Computed values

Ga2AlSb3 (P3m1) / DFT (LDA) / elastic Debye temperature 275.7 K
SiGe (I212121) / GFN1-xTB (tight binding) / elastic Debye temperature 386.9 K
GeCS4 (I-4) / DFT-PBEsol / elastic Debye temperature 350.9 K
CoAl (Pm-3m), on the lattice of RuAl / DFT (r2SCAN) / elastic Debye temperature 444.6 K [experiment: unstrained CoAl (Pm-3m): Debye temperature = 630 K (calorimetric, adiabatic low-temperature calorimetry)]